Computed values

As measured, LiNO3 (R-3c) has a formation enthalpy of -482.2 kJ/mol, or -0.9995 eV/atom (298 K). When LiNO3 in R-3c is calculated with rSCAN (remark: doubtful: it includes the strain energy of another functional's geometry), the formation energy is -1.03 eV per atom.
When Zr₂Hf₃C₂N₃ in No. 160 is calculated with WC (remark: doubtful: it includes the strain energy of another functional's geometry), the formation energy is -1.74 eV per atom.
We ran rev-vdW-DF2 on a sheet of FeOCl in Pmmn (1 layer) (remark: not the ground state) and found that its formation energy is -1.03 eV per atom.
In experiments on NaYF4 (alloy, P-6), the formation enthalpy is -2311 kJ/mol (298 K, oxide melt solution calorimetry). When NaYF4 in R-3m is calculated with DFT (LDA), the formation energy is -3.89 eV per atom.
We ran TPSS on Mg₆SiGe₂ in No. 71 and found that its formation energy is -0.25 eV per atom.
When L12 Fe₃Pt is calculated with DFT (PBEsol) (remark: doubtful: it includes the strain energy of another functional's geometry), the formation energy is -0.04 eV per atom.
We ran DFT (PBEsol) on rosiaite-type PbSb₂O₆ and found that its formation energy is -1.48 eV per atom.
When NiFe in No. 187 is calculated with vdW-DF-C09 (remark: doubtful: it includes the strain energy of another functional's geometry), the formation energy is 0.03 eV per atom.
We ran PET-OMat-S+D3(BJ) (machine-learned potential) on BiInSb₆Te₁₂ in No. 6 and found that its formation energy is -0.16 eV per atom.
Measurements on SnMg2 (Fm-3m) find a formation enthalpy of -80.5 kJ/mol (CaF2 type (C1), 298 K). We ran PET-OMat-S (machine-learned potential) on cubic SnMg₂ and found that its formation energy is -0.18 eV per atom.
We ran PET-OMat-S (machine-learned potential) on MoP in No. 187 and found that its formation energy is -0.68 eV per atom.
Measurements on Zr3Si2 (P4/mbm) find a formation enthalpy of -385 kJ/mol (298 K). When Zr₃Si₂ in No. 127 is calculated with DFT (LDA) (remark: doubtful: it includes the strain energy of another functional's geometry), the formation energy is -0.95 eV per atom.
We ran DFT (PBEsol) on ZnCdSeTe in No. 160 and found that its formation energy is -0.49 eV per atom.
When Sn₃TiS₄Te₃Se in No. 8 is calculated with TPSS (remark: doubtful: it includes the strain energy of another functional's geometry), the formation energy is -0.47 eV per atom.
When Fe4Co in C2/m is calculated with DFT (PBEsol) (remark: doubtful), the formation energy is 0.09 eV per atom.
When a 2D sheet of Sn₂S₃Se in No. 12 (layer number N = 1) is calculated with r²SCAN+D3(BJ), the formation energy is -0.49 eV per atom.
When YAgTi2O6 in Pmn21 is calculated with DFT (PBEsol), the formation energy is -2.81 eV per atom.
We ran DFT (PBEsol) on Co₉WTa₂ in No. 160 and found that its formation energy is -0.23 eV per atom.
When B4Al4P6SbAs in Imm2 is calculated with DFT (r2SCAN), the formation energy is -0.19 eV per atom.
When AlTaO4 in C2/m is calculated with revTPSS (remark: doubtful: it includes the strain energy of another functional's geometry), the formation energy is -2.92 eV per atom.
We ran PBE+D3 on Ga₂PAs in No. 12 (remark: doubtful: it includes the strain energy of another functional's geometry) and found that its formation energy is -0.30 eV per atom.
When Ge₂TeSe in No. 26 is calculated with MACE-MPA-0 (machine-learned potential) (remark: doubtful: it includes the strain energy of another functional's geometry), the formation energy is -0.14 eV per atom.
When V₂HfH₄ in No. 88 is calculated with LAK (remark: doubtful: it includes the strain energy of another functional's geometry), the formation energy is -0.33 eV per atom.
Experiment gives InP (F-43m) a formation enthalpy of -75 kJ/mol (298 K, thermochemical tables). We ran DFT (PBE) on WZ InP and found that its formation energy is -0.25 eV per atom.